DFT results

B3 BeS, uniaxially strained by -2% along [001]
functional: r²SCAN
mean atomic volume: 14.3 Å³/atom

Pb4GeS3Se2 [I4mm]
functional: PET-MAD-S 1.6 (machine-learned potential)
E_form: -0.57 eV atom⁻¹

LiLaNBr [R3m, No. 160]
functional: HSE06
computed Eg: 3.19 eV

LuTi2Ga4 intermetallic [I4/mmm, No. 139], uniaxially strained by +2.4% along [001]
functional: HSE12+SOC
N(E) within ~0.2 eV of EF: 0.435 states/eV per atom
E(ε) − E(0): 4.251 meV per atom
uniaxial stress (tension positive): 3.115 GPa

stannite CuZn2InS4 [I-42m], +0.8% uniaxial strain along [110]
functional: PET-MAD-S 1.6 (machine-learned potential)
E(ε) − E(0): 0.302 meV per atom
uniaxial stress (tension positive): 0.597 GPa

c-BN
functional: r2SCAN+D3(BJ)
one-third of the trace of the high-frequency dielectric tensor: 4.447
static refractive index n(0) averaged over directions: 2.109
birefringence (ne − no): 0.000
experimental value: electronic permittivity = 4.5 (zincblende), refractive index = 2.117 (cubic (zincblende), at 589 nm, 300 K); BN (hexagonal layered (hBN), P63/mmc): size of the birefringence = 0.9 (single crystal, at 250 nm, optically negative, imaging spectroscopic ellipsometry)

aluminum sulfide (Al2S3) [R-3c, No. 167], at 4 GPa
functional: HSE06
computed smallest valence-to-conduction band gap at the same k-point: 3.761 eV
experimental value: Al2S3 (α, P61) at ambient pressure: band gap = 4.1 eV (300 K)

TiMoPt6 intermetallic [P4/mmm, No. 123]
functional: LDA
magnetization M: 0.00 Bohr magnetons per atom

Mn2Fe3 [C2/m]
functional: MACE-MPA-0 (machine-learned potential)
lowest zone-center optical phonon frequency (negative if imaginary): 96.61 cm^-1

NbV3Ni8 [Immm]
functional: PET-OMat-S (machine-learned potential)
mean atomic volume: 12.0 Å³/atom

BaPt2Zn3 [P6/mmm]
functional: PET-MAD-S 1.6 (machine-learned potential)
mean atomic volume: 19.6 Å³/atom

yttrium antimonide (YSb) [P63/mmc, No. 194]
functional: PBEsol
density ρ: 6.168 g/cm^3
mean distance to the closest neighbouring atom: 3.056 Å
a: 4.455 Å
unit cell dimension c: 6.600 Å
mean distance between the yttrium site and the 6 closest atoms: 3.056 Å
experimental value: YSb (cubic, Fm-3m): density = 5.97 g/cm³